Simulation summary

Experiment gives bulk MgTa2O6 (P42/mnm) a band gap of 4.28 eV (absorption edge in optical transmission).
Task: estimate the GGA-PBE result for the (0 0 1) surface of trirutile MgTa₂O₆ (18.4 Å film).
Answer: calculated E_g^dir 2.786 eV

In the lab, In2O3 (Ia-3) shows an ionisation energy of 8.15 eV.
Q: What does DFT-LDA give for the (10-11) surface of corundum-type In2O3 in R-3c (9.2 Å film)?
A: The ionisation energy is 6.97 eV.

Task: estimate the GGA-PBE result for the (0 1 0) surface of monoclinic ZrTi₃N₄ in C2/m (4.6 Å film).
Answer: density of states N(E) averaged over approximately E_F ± 0.2 eV 0.508 states/eV per atom

Task: estimate the PET-OMat-S (machine-learned potential) result for the (110) surface of MoGeSi in I4mm (4.6 Å film).
Answer: surface energy γ 1.66 J/m2